Calculated properties

Crystal, Space group, System, Functional, Remark, Result, lab value
LaYO3, P3m1, -, SevenNet-0 (machine-learned potential), -, average volume per atom 15 Å³/atom, -
CGe2Si3, Imm2, "+2% uniaxial strain along [010], other dimensions held", DFT (PBE), -, ⟨dNN⟩ 2.106 Å; shortest Ge nearest-neighbour distance 2.380 Å; maximum first-shell bond length around germanium 2.444 Å, -
ordered Al0.5Ga0.5P0.5As0.5, Pmm2, -, MACE-MPA-0 (machine-learned potential), -, average volume per atom 22 Å³/atom, -
Co4MgNi2Si6, Cmmm, -, DFT (PBE), -, a-axis lattice constant 4.930 Å; b 8.383 Å; length of lattice vector c 7.558 Å, -
CNSc2, R-3m, -, r2SCAN meta-GGA, -, electronic density of states near the Fermi level (within about 0.2 eV) 0.459 states/eV per atom; average Fermi velocity 4.287 10⁵ m/s, -
Ni3Ta2Ti, P-3, -, DFT (PBE), -, formation energy per atom -0.2 eV/atom, -
antifluorite dilithium oxide, -, -, r2SCAN meta-GGA, -, average volume per atom 8 Å³/atom, volume 8.18 Å³/atom (diffraction)
WSe3, P-421m, -0.8% biaxial strain in the (001) plane, MACE-MPA-0+D3(BJ) (machine-learned potential), doubtful: it relaxed to a cell whose proportions differ from the given one's by over 8%, average volume per atom 29 Å³/atom, -
zinc tin trioxide (ZnSnO3), R3c, -, r2SCAN meta-GGA, -, calculated E_gap 1.6 eV, band gap 3.4 eV
WMo3O12, Pm, +2% uniaxial strain along [100], HSE06 hybrid DFT, -, calculated E_gap 3.0 eV, -
CO8Si3, Cmmm, -, PBE+D3(BJ), -, average volume per atom 8 Å³/atom, -
O6Pb2SbTa, Pmm2, at 1.5 GPa, DFT (PBE), doubtful, direction-averaged hole mass mh (harmonic mean) 1.221 m_e, -